PET-OMat-S (machine-learned potential) predicts that IrCuAl2 [P4/mmm] has an elastic constant C44 of 99.72 GPa, a VRH Poisson's ratio of 0.322, a longitudinal acoustic velocity (polycrystalline average) of 5.078 km/s, a transverse wave speed cT in a polycrystalline solid of 2.600 km/s and a Debye temperature derived from elastic moduli of 363.9 K.

DFT (PBEsol) predicts that potassium tetrabromoplatinate [P4/mmm, No. 123] ((001) in-plane biaxial strain of -2%) has a mean atomic volume of 32.3 Å³ per atom.

DFT (PBEsol) gives AlB2-type ScB2 [P6/mmm] an electronic DOS in a window of about ±0.2 eV centered on the Fermi energy of 0.306 states/eV per atom, a mean Fermi velocity ⟨vF⟩ of 6.080 10⁵ m/s, a Drude plasma energy ħω_p averaged over directions of 5.680 eV, a basal-plane Drude plasma energy ħω_p of 5.811 eV, an ωp ∥ c of 5.409 eV and a bulk resistivity × MFP, directional mean of 9.624 10⁻¹⁶ Ω m².

HSE06 hybrid DFT predicts that PbGeSeTe [R3m, No. 160] has a calculated bandgap of 0.80 eV.

r2SCAN meta-GGA gives NaN3 [R-3m] (at 2.5 GPa) a length of lattice vector a of 3.453 Å, a c-axis length of 15.24 Å, a theoretical density of 2.059 g/cm³, an average distance from each atom to its closest neighbor of 1.486 Å, a shortest N–X distance (X in the first shell) of 1.177 Å and a largest N–ligand distance in the first coordination shell of 1.177 Å. In experiments on NaN3 (F5_1, trigonal, R-3m) at ambient pressure, a = 3.646, c = 15.214 Å. In experiments on NaN3 (hexagonal, R-3m) at ambient pressure, the density is 1.846 g/cm³ (293 K).

DFT (PBEsol) gives Au [Fm-3m] (at 12 GPa) an elastic constant C44 of 54.83 GPa, a VRH Poisson's ratio of 0.431, a longitudinal acoustic velocity (polycrystalline average) of 3.759 km/s, a transverse wave speed cT in a polycrystalline solid of 1.312 km/s and a Debye temperature derived from elastic moduli of 176.0 K. In experiments on Au (Fm-3m) at ambient pressure, the longitudinal speed of sound is 3.24 km/s (polycrystal, 295 K), the transverse speed of sound is 1.2 km/s (polycrystal, 295 K) and the Debye temperature is 165 K (compiled low-temperature limit). In experiments on Au (fcc, Fm-3m) at ambient pressure, the C44 is 42 GPa and the Poisson's ratio is 0.44.

GW (G0W0@PBE) predicts that zinc-blende BP [F-43m] (+1.5% uniaxial strain along [111]) has a calculated bandgap of 1.88 eV. Experiment gives unstrained BP (F-43m) a band gap of 2.1 eV (indirect).

DFT (PBEsol) gives magnesium selenide [Cmc2_1, No. 36] a G_Hill of 14.59 GPa, a polycrystalline Young's modulus (Hill) of 39.74 GPa, a largest normal-mode wavenumber at the simulation cell's Brillouin-zone center of 311.0 1/cm, a VRH Poisson's ratio of 0.362, a longitudinal acoustic velocity (polycrystalline average) of 4.535 km/s and a transverse wave speed cT in a polycrystalline solid of 2.109 km/s.

DFT (PBEsol) gives Cu3InGa2O6 [C2/m, No. 12] a heat of formation of -1.32 eV/atom.

r2SCAN meta-GGA predicts that LiBaF3 [Pm-3m] has a calculated smallest valence-to-conduction band gap at the same k-point of 7.491 eV. As measured, it has an optical gap of 10.08 eV (single crystal, VUV absorption edge).

DFT (PBEsol) gives cubic BaCl2 [Fm-3m] a length of lattice vector a of 7.245 Å, a theoretical density of 3.638 g/cm³ and an average distance from each atom to its closest neighbor of 3.137 Å. Measurements on it find a = 7.34 Å (fluorite). Measurements on BaCl2 (Pnma) find a density of 3.9 g/cm³ (given as relative density).

DFT-LDA gives fcc calcium metal [Fm-3m, No. 225] (external pressure of 1.5 GPa) a mean Fermi velocity ⟨vF⟩ of 2.881 10⁵ m/s.

DFT (PBEsol) gives osmium [P6_3/mmc, No. 194] (external pressure of 3 GPa) an elastic constant C13 of 245.8 GPa, an elastic constant C33 of 916.5 GPa, an elastic constant C44 of 282.3 GPa, a VRH Poisson's ratio of 0.235, a longitudinal acoustic velocity (polycrystalline average) of 6.039 km/s and a transverse wave speed cT in a polycrystalline solid of 3.556 km/s. In experiments on Os (A3 (hcp), P63/mmc) at ambient pressure, the Poisson's ratio is 0.253. In experiments on Os (P63/mmc) at ambient pressure, the C13 is 217.8 GPa (single crystal, 300 K), the C33 is 819.9 GPa (single crystal, 300 K), the C44 is 270 GPa (single crystal) and the longitudinal speed of sound is 5750 m/s (polycrystal, 293 K). In experiments on Os (hcp, P63/mmc) at ambient pressure, the transverse speed of sound is 3340 m/s.

PET-OMat-S (machine-learned potential) gives ordered Ga0.5Al0.5P [P3m1, No. 156] (ε_[0001] = +2%, uniaxial) a mean atomic volume of 21.2 Å³ per atom.

DFT (PBEsol) gives LaB6 [Pm-3m] (at 10 GPa) a mean atomic volume of 9.6 Å³ per atom. When LaB6 (Pm-3m) at ambient pressure is measured, the volume is 10.26 Å³/atom (diffraction).

SCAN gives ordered K0.5Li0.5 [Pm-3m, No. 221] a mean atomic volume of 45.9 Å³ per atom.